First-principles data

When Al$_4$Au$_4$ZrBa [#99] is calculated with MACE-MPA-0 (machine-learned potential), the volume is 20.7 Å³/atom.

When AlB$_3$N$_4$ [#160] (at 3 gigapascals) is calculated with PET-OMat-S (machine-learned potential), the volume is 7.0 Å³/atom.

When ZrZnSb$_2$ [#160] is calculated with PET-OMAD-S (machine-learned potential), the volume is 30.6 Å³/atom.

We ran LDA on TiCuTlN$_2$ [#115] and found that its volume is 15.5 Å³/atom.

We ran LDA on RbCuInN2 [P-4m2] and found that its volume is 18.9 Å³/atom.

We ran SevenNet-0 (machine-learned potential) on Ga$_2$In$_3$P$_4$As [#160] (+1.5% strain applied along the [0001] axis) and found that its volume is 24.9 Å³/atom.

When AgCsO [#139] (relaxed from I4/mmm) is calculated with PBEsol, the volume is 26.3 Å³/atom. Experiment gives it a volume of 26.96 Å³/atom (diffraction).

When AlRe$_2$ [#139] is calculated with PBEsol, the volume is 14.1 Å³/atom.